r²SCAN+rVV10 run on tetragonal N11Sc3Si6 (space group No. 100), (110) facet (remark: the crystal distorts in a learned potential) finished: electron affinity at the semilocal level = 1.63 eV, ionization potential (semilocal DFT) = 4.36 eV
r2SCAN run on Zn5Al7 (space group Pmm2) finished: r.m.s. velocity on the Fermi surface = 12.50 10⁵ m/s, ω_p (E ∥ a) = 8.66 eV, plasma frequency along the b axis = 9.28 eV, plasma frequency along the c axis = 9.69 eV
r²SCAN+rVV10 run on monoclinic PdRh2Se4 (space group No. 12) finished: bulk elastic modulus = 95 GPa
r2SCAN run on orthorhombic NbPtSi (space group No. 62) finished: mean atomic volume = 15.2 Å³/atom; vs experiment: volume 15.00 Å³/atom (diffraction)
r²SCAN+rVV10 run on rhombohedral ClY (space group No. 166) (remark: the magnetic order is undecided) finished: magnetic moment = 0.43 μ_B/atom
r²SCAN+rVV10 run on FeB-type CuYb finished: mean atomic volume = 21.1 Å³/atom; vs experiment: volume 23.21 Å³/atom (diffraction)
the study of adsorption in HSE06 (starting from r²SCAN's structures) run on orthorhombic Cd2MgO3 (space group No. 36), (100) facet (remark: at this coverage) finished: HSE06 ΔE_ads(H) = -0.36 eV
r2SCAN run on Y2HfN (space group Immm) finished: equilibrium crystal shape (ECS) elongation = 1.05, flatness of the equilibrium crystal shape = 1.418, Wulff area ratio A_{hkl}/A_total for the dominant form = 26 %, mean specific surface energy of the Wulff polyhedron = 1.35 J/m^2, formation energy of a 5 nm nanoparticle = -0.676 eV/atom, Wadell sphericity of the Wulff polyhedron = 0.92
band alignment in G0W0 (on r²SCAN's bands) run on monoclinic B6Ba3F2O11 (space group No. 4), (10-1) facet (remark: from the mean of two faces 1.1 eV apart; about 0.7 eV more on a face of like energy) finished: ionisation potential of the most stable crystal face from one-shot GW = 8.20 eV, depth of the G0W0 conduction band minimum below the vacuum level at the most stable surface = -0.33 eV
HSE06 run on brannerite-type O6ThTi2 finished: calculated minimum vertical gap between the valence and conduction bands = 4.95 eV, calculated E_gap with SO coupling = 4.61 eV
r2SCAN run on cubic PbPt2Sc (space group No. 225) finished: crystal density = 14.24 g/cm³, E_coh per atom = 5.27 eV/atom, N(E_F) = 0.466 per eV per atom
r²SCAN+rVV10 run on Y2C electride (space group R-3m) finished: formation energy = -0.42 eV/atom